DFT results

1. SiO2 [P1], C_{O} (site 3 of 8), substituted fraction x = 1/32: HSE06 hybrid DFT (remark: doubtful) theoretical widest gap near the Fermi level 4.091 eV; vs lab value: undoped SiO2 (quartz, P3121): band gap 9.0 eV (approximate)
2. Ra2TeF2 [I4/mmm]: HSEsol theoretical widest gap near the Fermi level 3.267 eV, theoretical gap between filled and empty levels 3.267 eV
3. cubic perovskite VKF3: DD-RSH-CAM (remark: not the ground state) theoretical widest gap near the Fermi level 6.729 eV, theoretical gap between filled and empty levels 6.729 eV, largest spin moment on one atom 2.490 μB
4. In6P5As [P-4m2], Si_{P} (site 3 of 3), substituted fraction x = 1/10: DFT (PBEsol) theoretical widest gap near the Fermi level 0.267 eV, theoretical gap between filled and empty levels 0.000 eV
5. AlGa2P2As [Pmm2]: GW (G₀W₀@r2SCAN) theoretical widest gap near the Fermi level 1.927 eV, theoretical gap between filled and empty levels 1.927 eV
6. SrBa4Te5 [Fmmm], P_{Te} (next to 5 Ba and 1 Sr), substituted fraction x = 1/15: HSE06 hybrid DFT theoretical widest gap near the Fermi level 1.953 eV, theoretical gap between filled and empty levels 0.000 eV
7. anti-ReO3 Cu3N: r2SCAN meta-GGA theoretical widest gap near the Fermi level 0.231 eV, theoretical gap between filled and empty levels 0.231 eV; vs lab value: band gap 1.75 eV
8. W6PCl17 [Imm2], neutral Va_{Cl} (site 3 of 8), simulation box of 24 atoms: HSE06 hybrid DFT (remark: doubtful: the moment doesn't fit the electron count, so bands are partly filled on this k-mesh) theoretical widest gap near the Fermi level 0.241 eV, theoretical gap between filled and empty levels 0.000 eV, net spin moment of the cell 2 μB, largest spin moment on one atom 0.357 μB
9. chalcopyrite ZnSiP2, Co_{Zn}, substituted fraction x = 1/8: DFT (PBEsol) (remark: doubtful) theoretical widest gap near the Fermi level 0.268 eV; vs lab value: ZnSiP2 (chalcopyrite, I-42d): band gap 2.1 eV (earlier experiments on single crystals)
10. pyrochlore Sn2Gd2O7: BEEF-vdW theoretical widest gap near the Fermi level 3.030 eV, theoretical gap between filled and empty levels 3.030 eV; vs lab value: band gap 4.9 eV (experimental value quoted from Pei et al.)
11. Zn3MgS2Se2 [P3m1], Ag_{Zn} (site 4 of 6), substituted fraction x = 1/18: r2SCAN meta-GGA (remark: doubtful: the moment doesn't fit the electron count, so bands are partly filled on this k-mesh) theoretical widest gap near the Fermi level 1.563 eV, theoretical gap between filled and empty levels 0.000 eV
12. CrBaO4 [Pnma], W_{Cr}, substituted fraction x = 1/8: r2SCAN meta-GGA theoretical widest gap near the Fermi level 3.265 eV, theoretical gap between filled and empty levels 3.265 eV; vs lab value: undoped CrBaO4 (Pnma): band gap 2.6 eV
13. TaSrNO2 [I4cm], La_{Sr}, substituted fraction x = 1/8: TASK theoretical widest gap near the Fermi level 2.155 eV, theoretical gap between filled and empty levels 0.000 eV; vs lab value: undoped TaSrNO2 (perovskite, I4/mcm): optical gap 2.1 eV (powder, 298 K, diffuse reflectance onset)
14. zircon-type VBiO4, Re_{Bi}, substituted fraction x = 1/6: HSE06 hybrid DFT theoretical widest gap near the Fermi level 1.144 eV, theoretical gap between filled and empty levels 0.720 eV, net spin moment of the cell 2 μB, largest spin moment on one atom 1.922 μB
15. In8PAs7 [Cm], Sn substituting for In (site 5 of 8), 1 in 16: HSE06 hybrid DFT theoretical widest gap near the Fermi level 0.257 eV, theoretical gap between filled and empty levels 0.000 eV
16. CrN [I4/mmm]: HSE06 hybrid DFT theoretical widest gap near the Fermi level 1.622 eV, theoretical gap between filled and empty levels 1.622 eV, largest spin moment on one atom 2.740 μB; vs lab value: CrN (phase not stated): ordered moment 2.36 μB (for Cr, 4.2 K, low-temperature distorted phase, neutron diffraction)
17. CsRb2Ag3Bi2 [R-3m], Hg substituting for Ag, 1 in 12: r2SCAN meta-GGA (remark: doubtful: the k-mesh, or the interpolation on it, may be too coarse) theoretical widest gap near the Fermi level 0.639 eV
18. Al2CaSiO6 [Cc], Sb_{Si}, substituted fraction x = 1/4: GW (G₀W₀@r2SCAN) (remark: doubtful) theoretical widest gap near the Fermi level 2.661 eV
19. WO3 [P4/nmm]: HSE06 hybrid DFT theoretical widest gap near the Fermi level 1.687 eV, theoretical gap between filled and empty levels 1.687 eV; vs lab value: WO3 (P21/c): band gap 2.8 eV (n-type)
20. Cs6OTe2 [Fm-3m], As_{Te}, 25% As doping: r2SCAN meta-GGA (remark: doubtful: the run may have ended in a false, metastable or unconverged electronic or spin state) theoretical widest gap near the Fermi level 1.240 eV, theoretical gap between filled and empty levels 0.000 eV
21. NbFeO4 [C2/m]: HSE06 hybrid DFT (remark: not the ground state) theoretical widest gap near the Fermi level 2.863 eV, theoretical gap between filled and empty levels 2.863 eV, largest spin moment on one atom 4.144 μB; vs lab value: NbFeO4 (alloy, Pbcn): band gap 2.08 eV (photoelectrochemical spectral response)
22. AlScO3 perovskite [Pnma], Ta_{Al}, 25% Ta doping: HLE17 theoretical widest gap near the Fermi level 3.337 eV, theoretical gap between filled and empty levels 0.525 eV
23. Na2CsSbSe4 [I-42m], P_{Se}, substituted fraction x = 1/16: HSE06 hybrid DFT theoretical widest gap near the Fermi level 1.485 eV, theoretical gap between filled and empty levels 1.485 eV, net spin moment of the cell 1 μB, largest spin moment on one atom 0.507 μB
24. InGa6P3As4 [Cm]: HSE06 hybrid DFT theoretical widest gap near the Fermi level 1.470 eV, theoretical gap between filled and empty levels 1.470 eV